{"compound": "B2 NiMn", "space_group": "Pm-3m", "system": "-2% biaxial strain in the (001) plane", "method": "PBE", "atomic volume [Å³/atom]": 12.5, "measured": "unstrained NiMn (Pm-3m): volume 13.23 Å³/atom (diffraction)"}
{"compound": "zirconium dioxide (ZrO₂)", "space_group": "P3₁21", "method": "rigid-ion Morse (force field)", "atomic volume [Å³/atom]": 27.8, "measured": "ZrO2 (P21/c): volume 11.74 Å³/atom (diffraction)"}